[HSE06] KLaO6Sn2 in #12, using the KLaTi2O6 cell parameters: calculated Eg^dir = 4.791 eV
[optB86b-vdW] KTl2TaO4 in Cm: calculated Eg^dir = 3.219 eV
[WC] ScGaAl2N4 in Pmm2, +1% biaxial strain in the (001) plane: calculated Eg^dir = 2.636 eV
[PBEsol] MgTlO6I in P312, at 12 GPa: calculated Eg^dir = 1.097 eV
[PBEsol+D3(BJ)] S4Se2Sn3 in #12, uniaxial strain ∥ [010]: -1.5%: calculated Eg^dir = 1.001 eV
[LC-ωPBE] Mg2N2Zn in #139: calculated Eg^dir = 6.291 eV
[SCAN0] ordered AlSeBr0.25Cl0.25I0.5 in #1: calculated Eg^dir = 3.834 eV
[WC] CaF2 in P-62m: calculated Eg^dir = 6.983 eV; vs experiment: CaF2 (Fm-3m): smallest direct gap 12.1 eV (far-UV reflectance)
[DD-PBE0] Cs2Mg2S4Sr in #12, +0.8% biaxial strain parallel to (001): calculated Eg^dir = 4.622 eV
[DSH] ordered Sr2PCl0.5Br0.5 in #10: calculated Eg^dir = 2.880 eV
[PBEsol] Al3PSb2 in #156: calculated Eg^dir = 0.302 eV
[PBEsol] α-O7V2Zn2, +0.75% [010]/[100] shear strain: calculated Eg^dir = 2.543 eV
[LDA] Cl6Na2PbSn in #146: calculated Eg^dir = 3.233 eV
[HSE06] ordered Cs1.5Rb0.5AgP in #6: calculated Eg^dir = 1.603 eV, directional harmonic mean hole mass ⟨1/mh*⟩⁻¹ = 1.348 m0, GH = 6.83 GPa, VRH-averaged elastic modulus E = 18.24 GPa, VRH Poisson's ratio = 0.335, longitudinal wave velocity of the polycrystalline aggregate = 2.459 km/s
[PBEsol] AgCuRb2Se4Zn2 in #12, uniaxial strain ∥ [100]: -2.4%: calculated Eg^dir = 1.672 eV
[HSE06] Al3As2Bi in #156, using the Al3As2Sb cell parameters: calculated Eg^dir = 0.791 eV